Within RPBE, MgAlCH [No. 123] is found to have a formation energy from the elements of 0.1 eV atom⁻¹.
Au₃InO₂ [No. 67] was studied in r2SCAN+D4, where its formation energy from the elements equals -0.1 eV atom⁻¹.
HfNbIr2O8 [C2/m] was studied in SevenNet-0 (machine-learned potential), where its formation energy from the elements equals -1.9 eV atom⁻¹.
Within SevenNet-l3i5 (machine-learned potential), Li3Al [I4/mmm] is found to have a formation energy from the elements of -0.1 eV atom⁻¹.
Within GGA-PBE, Ge₅C₃ [No. 215] (remark: doubtful: it includes the strain energy of another functional's geometry) is found to have a formation energy from the elements of 0.6 eV atom⁻¹.
Within r2SCAN+rVV10, Sn₂ZrPb₃O₉ [No. 65] (remark: doubtful: it includes the strain energy of another functional's geometry) is found to have a formation energy from the elements of -2.0 eV atom⁻¹.
Within GGA-PBE, InSc₃N₄ [No. 15] (remark: doubtful: it includes the strain energy of another functional's geometry) is found to have a formation energy from the elements of -1.3 eV atom⁻¹.
TiPbO₃ [No. 38] was studied in GGA-PBEsol, where its formation energy from the elements equals -2.4 eV atom⁻¹. Experimentally, TiPbO3 (macedonite, P4mm) has a formation enthalpy of -1198.7 kJ/mol (298.15 K).
Within GGA-PBEsol, In₃Sb₃P₄As₂ [No. 8] (remark: doubtful: it includes the strain energy of another functional's geometry) is found to have a formation energy from the elements of 0.1 eV atom⁻¹.
W₂Ba₃O₉ [No. 167] was studied in LDA, where its formation energy from the elements equals -3.0 eV atom⁻¹.
Within r²SCAN, Al₂ScLaO₆ [No. 125] (remark: doubtful: it includes the strain energy of another functional's geometry) is found to have a formation energy from the elements of -3.5 eV atom⁻¹.
Within r²SCAN, Al₃CoNbTi [No. 38] (remark: doubtful: it includes the strain energy of another functional's geometry) is found to have a formation energy from the elements of -0.4 eV atom⁻¹.
Within r²SCAN, Al₂YLuO₆ [No. 155] (remark: doubtful: it includes the strain energy of another functional's geometry) is found to have a formation energy from the elements of -3.6 eV atom⁻¹.
PbSnSiO₆ [No. 3] was studied in GGA-PBE (remark: doubtful: it includes the strain energy of another functional's geometry), where its formation energy from the elements equals -1.5 eV atom⁻¹.
Within GGA-PBE, ScYCaTe₂Se₂ [No. 10] (remark: doubtful: it includes the strain energy of another functional's geometry) is found to have a formation energy from the elements of -1.6 eV atom⁻¹.
NbRuSr₂O₆ [No. 12] was studied in SevenNet-0 (machine-learned potential), where its formation energy from the elements equals -2.4 eV atom⁻¹.
Hf₄S₇Se [No. 156] was studied in SevenNet-l3i5+D3(BJ) (machine-learned potential), where its formation energy from the elements equals -1.7 eV atom⁻¹.
Within PBE+D3(BJ), In2GaAlS6 [P-6m2] is found to have a formation energy from the elements of -0.8 eV atom⁻¹.
rock-salt LuS [No. 225] was studied in PET-OMat-S (machine-learned potential), where its formation energy from the elements equals -1.9 eV atom⁻¹. Measurements on it find a formation enthalpy of -416.6 kJ/mol (powder, 298 K, Knudsen effusion mass spectrometry with Gibbs-Duhem integration).
Within MACE-MPA-0 (machine-learned potential), B2 AlRu [Pm-3m] is found to have a formation energy from the elements of -0.7 eV atom⁻¹. Experimentally, AlRu (Pm-3m) has a formation enthalpy of -124.1 kJ/mol (powder, direct synthesis calorimetry).
Within GGA-PBE, VWCrO₆ [No. 113] (remark: doubtful: it includes the strain energy of another functional's geometry) is found to have a formation energy from the elements of -2.2 eV atom⁻¹.
Sc4VN5 [R-3m] was studied in GGA-PBE (remark: doubtful: it includes the strain energy of another functional's geometry), where its formation energy from the elements equals -1.8 eV atom⁻¹.
Within GGA-PBEsol, Si₆O [No. 163] is found to have a formation energy from the elements of 0.1 eV atom⁻¹.
Within PW91, ScAuTe₂ [No. 160] is found to have a formation energy from the elements of -0.7 eV atom⁻¹.